Computed values

At the HSE06 hybrid DFT level, LaPdGa$_{2}$Si (I4mm, No. 107) shows a calculated band gap of 0.00 eV.
At the r2SCAN meta-GGA level, β-platinic oxide shows a volume of 10.8 Å³/atom.
According to PET-OMAD-S (machine-learned potential), Hg$_{3}$ZnS$_{2}$Se$_{2}$ (Cmm2, No. 35) has a volume of 25.3 Å³/atom.
According to vdW-DF-cx, LiHf$_{2}$N$_{3}$ (P$\bar{3}$m1, No. 164) has a volume of 11.4 Å³/atom.
According to OFR2, VCo2Zn (P4/mmm) has a volume of 11.4 Å³/atom.
At the HSE06 hybrid DFT level, K2HgSnSe4 (I-42m) (-3% biaxial strain in the (001) plane) shows a calculated smallest direct gap of 2.390 eV, an energy relative to the unstrained cell of 7.910 meV/atom and a mean in-plane stress, positive in tension of -1.528 GPa.
At the N12 level, Zn$_{5}$S$_{2}$Te$_{3}$ (Imm2, No. 44) shows a volume of 24.3 Å³/atom.
According to DFT-LDA, gallium monophosphide (P4$_{2}$/mnm, No. 136) has a volume of 20.8 Å³/atom. In experiments on GaP (F-43m), the volume is 20.24 Å³/atom (diffraction).
According to PET-OMAD-S (machine-learned potential), MgCrO4 (Cmcm) has a mean lattice thermal conductivity at 300 K of 8.007 W/(m K) and a mean lattice thermal conductivity at 300 K with a single isotope of each element of 8.071 W/(m K).
At the vdW-DF level, Ti2PtAuIn2 (P-6m2) shows a volume of 19.3 Å³/atom.
According to r2SCAN+SOC, BaLaIn$_{2}$ (P4/mmm, No. 123) (remark: doubtful: it includes the strain energy of another functional's geometry) has a formation energy of -0.59 eV/atom.
According to PET-OMat-S (machine-learned potential), SrPdNi4 (P-6m2) has an elastic constant C44 of 57.86 GPa, a Poisson's ratio (Hill average) of 0.295, a longitudinal speed of sound in a polycrystal of 4.801 km/s, a transverse speed of sound in a polycrystal of 2.587 km/s and an elastic Debye temperature of 345.4 K.